orthorhombic iridium monosilicide / r2SCAN / cell volume per atom: 14 Å^3/atom [expt.: volume 13.99 Å³/atom (diffraction)]
monoclinic Ba₃O₂Br (space group P2₁/m, #11) / r2SCAN / cell volume per atom: 34 Å^3/atom
PbUO4 (space group Pbcm) / HSE06 / cell volume per atom: 15 Å^3/atom
triclinic BaDyFe₄O₇ (space group P1, #1) / r²SCAN+U / enthalpy of formation: -2.2 eV atom⁻¹
monoclinic Li₃In(PO₄)₂ (space group C2/m, #12) / r2SCAN / ρ: 3.81 g/cc / decomposition energy (negative if stable): 18 meV per atom / E_coh per atom: 5.03 eV atom⁻¹
cubic Mg₇MnSc₁₆O₃₂ (space group P-43m, #215) / r²SCAN0 (remark: the magnetic order is undecided) / maximum local moment m_max: 4.16 μB / magnetization: 0.09 T
cubic perovskite SrTaO3 (space group Pm-3m), interstitial Cl / r2SCAN (remark: with the framework broken) / Cl–host binding energy for a single guest atom: -0.63 eV
monoclinic Ba₃Ca₂Si₂N₆ (space group C2/c, #15) / TASK / calculated energy difference ΔE_g between the smallest direct and fundamental band gaps in TASK: 0.13 eV
orthorhombic LaNiO₃ (space group Pnma, #62) / r2SCAN / ρ: 7.23 g/cc / decomposition energy (negative if stable): -65 meV per atom / E_coh per atom: 5.91 eV atom⁻¹ / density of states at the Fermi energy: 0.11 per eV per atom [expt.: LaNiO3 (rhombohedral, R-3c): density 7.219 g/cm³]
orthorhombic Rb₂CuTaSe₄ (space group Fddd, #70) / r2SCAN / ion-clamped dielectric constant (r²SCAN): 4.31
monoclinic Hg₇In₅ (space group C2/m, #12) / r2SCAN / net magnetic moment μ: 0.0 μ_B/atom
monoclinic HfSi₂O₆ (space group C2/c, #15) / G₀W₀@r²SCAN (with r²SCAN's spin-orbit coupling added) / minimum vertical band gap from one-shot GW with spin-orbit coupling: 9.00 eV / calculated minimum direct gap minus fundamental gap from G0W0 with spin-orbit coupling: 0.04 eV